Simulation summary

AlAgZn (P-6m2) / WC / cell volume per atom: 16.1 A^3/atom
AgScGeO4 (I-4, tetragonal) / WC / cell volume per atom: 16.1 A^3/atom
Na3AuO (Pm-3m, cubic), +1% (001) biaxial strain / r²SCAN / cell volume per atom: 18.9 A^3/atom
CdZn3S3Te (P3m1, trigonal), +0.75% axial strain in the [1-100] direction / PET-MAD-S 1.6 (machine-learned potential) / cell volume per atom: 23.2 A^3/atom
SrHgSn (P63mc, hexagonal), -2% axial strain in the [0001] direction / r2SCAN+SOC / cell volume per atom: 28.8 A^3/atom
Ti3VC2Sn2 (P3m1, trigonal) / r²SCAN / cell volume per atom: 14.5 A^3/atom
InGaTe2 (I4/mcm) / LDA / cell volume per atom: 28.1 A^3/atom
Ti5Si (Cmmm, orthorhombic) / r²SCAN / cell volume per atom: 16.1 A^3/atom
Cr3Co (Pmmm, orthorhombic) / MEAM (force field) / cell volume per atom: 11.7 A^3/atom
Ge3Si (R-3m, rhombohedral) / PBEsol / cell volume per atom: 22.0 A^3/atom
A15 V3Sb / PET-OMat-S (machine-learned potential) / cell volume per atom: 15.0 A^3/atom [measured: volume 14.71 Å³/atom (diffraction)]
C15 TaV2 (Fd-3m), +1.6% biaxial strain in the (111) plane / PBEsol / cell volume per atom: 14.8 A^3/atom [measured: unstrained TaV2 (Fd-3m): volume 15.29 Å³/atom (diffraction)]